First-principles data

RuSi2Zr2 [Immm, no. 71], +1% [001] uniaxial strain; DFT (LDA); D(E) averaged from about 0.2 eV below to about 0.2 eV above EF 0.585 states/eV per atom
Ir2ZnZr [P4/mmm, no. 123]; BLYP; D(E) averaged from about 0.2 eV below to about 0.2 eV above EF 0.252 states/eV per atom; average Fermi velocity 5.588 10⁵ m/s
AlPt2Ti [Fm-3m, no. 225]; AM05; D(E) averaged from about 0.2 eV below to about 0.2 eV above EF 0.836 states/eV per atom; average Fermi velocity 3.948 10⁵ m/s
SiTiY [P4/nmm, no. 129]; DFT-r2SCAN; D(E) averaged from about 0.2 eV below to about 0.2 eV above EF 0.965 states/eV per atom; direction-averaged Drude plasma frequency 2.569 eV; intraband plasma energy for polarisation parallel to the basal plane 2.802 eV; Drude ħω_p (c-axis component) 2.024 eV; ⟨ρλ⟩ (orientational average) 18.65 10⁻¹⁶ Ω m²; resistivity–mean free path product in the basal plane 16.42 10⁻¹⁶ Ω m²
Hf2ZnGa5 [Cmmm]; DFT (LDA); D(E) averaged from about 0.2 eV below to about 0.2 eV above EF 0.418 states/eV per atom
Cu2LaSb2Zr [P-3m1, no. 164]; DFT-PBEsol (remark: doubtful: the average over energy may be far from the value at the Fermi level itself, and can even change the other way); D(E) averaged from about 0.2 eV below to about 0.2 eV above EF 0.434 states/eV per atom
MoP5Ta2Zr2 [P-6m2, no. 187]; LDA+SOC; D(E) averaged from about 0.2 eV below to about 0.2 eV above EF 0.607 states/eV per atom
AgCd2Sc [Fm-3m, no. 225], biaxially strained by +0.8% in the (111) plane; DFT-r2SCAN; D(E) averaged from about 0.2 eV below to about 0.2 eV above EF 0.432 states/eV per atom; average Fermi velocity 5.872 10⁵ m/s; strain energy Es 1.317 meV per atom; mean in-plane stress (negative in compression) 1.347 GPa
kotulskite (PdTe) [P63/mmc, no. 194], uniaxial strain ∥ [1-100]: +2.4%, transverse dimensions constant; v2-sregTM; D(E) averaged from about 0.2 eV below to about 0.2 eV above EF 0.538 states/eV per atom
AsBaSb [P21/m, no. 11]; mBEEF (remark: doubtful); D(E) averaged from about 0.2 eV below to about 0.2 eV above EF 0.289 states/eV per atom
TaTiW2 [F-43m, no. 216]; DFT-r2SCAN; D(E) averaged from about 0.2 eV below to about 0.2 eV above EF 1.074 states/eV per atom; average Fermi velocity 5.407 10⁵ m/s; direction-averaged Drude plasma frequency 7.610 eV; ⟨ρλ⟩ (orientational average) 5.184 10⁻¹⁶ Ω m²
GaMn3 [Fm-3m, no. 225]; DFT (LDA); D(E) averaged from about 0.2 eV below to about 0.2 eV above EF 1.161 states/eV per atom; average Fermi velocity 1.649 10⁵ m/s; electron spin polarization in an energy window around EF 81.53 %; maximum local spin moment 1.965 μ_B; vs lab value: GaMn3 (I4/mmm): ordered moment = 3 μB (powder, for Mn, neutron diffraction)
ordered Hf0.5Zr0.5Ge [R-3m, no. 166], at the lattice parameters of HfTiGe2; DFT-r2SCAN; D(E) averaged from about 0.2 eV below to about 0.2 eV above EF 0.201 states/eV per atom; average Fermi velocity 5.299 10⁵ m/s; direction-averaged Drude plasma frequency 2.900 eV; intraband plasma energy for polarisation parallel to the basal plane 2.796 eV; Drude ħω_p (c-axis component) 3.099 eV; ⟨ρλ⟩ (orientational average) 34.44 10⁻¹⁶ Ω m²
C4Hf2TaV [Cmmm, no. 65], at the lattice parameters of Hf2TaNbC4; DFT-HSE06; D(E) averaged from about 0.2 eV below to about 0.2 eV above EF 0.357 states/eV per atom
Ni3SnN [Pm-3m]; LAK; D(E) averaged from about 0.2 eV below to about 0.2 eV above EF 0.622 states/eV per atom
Si6TaVZr [P2, no. 3]; DFT-r2SCAN; D(E) averaged from about 0.2 eV below to about 0.2 eV above EF 0.254 states/eV per atom